DFT results

B2GeMnO6 in R-3, rhombohedral, Cd substitutional on B (Cd_{B}), 1 in every 8 substituted by r²SCAN → total spin magnetic moment of the cell 19 μ_B, largest on-site spin moment 4.457 μ_B
ordered ZrS1.75Se0.25 in P3m1, trigonal, Hf substitutional on Zr (Hf_{Zr}) (site 2 of 4), 1 in every 12 substituted by PBEsol0 → computed widest gap in the density of states around E_F 1.912 eV, computed electronic gap between occupied and empty levels 1.912 eV
Al2S2Se in C2/m, monoclinic, two-dimensional crystal, 2L by r2SCAN+D3(BJ) → EA 3.5 eV
CaCl6SbTl in P312, trigonal, (11-20)-oriented surface, slab thickness = 14.0 Å by HSEsol → IP 7.2 eV
Al4Ge2La2Ni in I4/mmm, tetragonal by LDA → DOS within ~0.2 eV of E_F 0.479 states/eV per atom
Ru2Ni3Pt5Pd2 in Imm2 by HSE06 (remark: doubtful) → ΔE_f -0.1 eV atom⁻¹
Ga6P5Sb in P3m1, trigonal, In substitutional on Ga (In_{Ga}) (site 2 of 6), 1 in every 24 substituted by HSE06 → computed widest gap in the density of states around E_F 0.343 eV, computed electronic gap between occupied and empty levels 0.343 eV
Cu2RuTa in I4/mmm, tetragonal, (100)-oriented surface, slab thickness = 3.6 Å by HSE06 → computed energy gap 0.0 eV
ordered Hg0.25Zn0.5Cd0.25S in Pm, monoclinic by PBEsol → electron effective mass 0.10 m_0
InSb in P3m1 by HSE12 → computed widest gap in the density of states around E_F 0.650 eV, computed electronic gap between occupied and empty levels 0.650 eV; vs lab value: InSb (zinc blende, F-43m): band gap = 0.17 eV (300 K, FTIR transmittance)
CuPt5 in C2/m, monoclinic by SevenNet-l3i5 (machine-learned potential) → ΔE_f -0.1 eV atom⁻¹
Ru4Sn6Y in I-42m, tetragonal, (001)-oriented surface, slab thickness = 9.8 Å by PBEsol → DOS within ~0.2 eV of E_F 0.662 states/eV per atom
AgGe4La2Pt3 in P-4m2, tetragonal, neutral Pt vacancy (V_{Pt}) (4-fold site), 30-atom supercell, elemental reference states by MACE-MPA-0 (machine-learned potential) → formation energy E_f 1.9 eV
LaNi2Ag3 in P6/mmm, Mn substituting for Ni, 1 in 12 by vdW-DF2 (remark: doubtful: it includes the strain energy of another functional's geometry) → ΔE_sub 0.5 eV
Cs2Rb2OAt2 in I4/mmm by PBEsol → B_0 11 GPa
ordered ZnSe0.5Te0.5 in I-42d, tetragonal by HSE06 → computed widest gap in the density of states around E_F 2.133 eV, computed electronic gap between occupied and empty levels 2.133 eV; vs lab value: ZnSe0.5Te0.5 (alloy, F-43m): band gap = 2.3 eV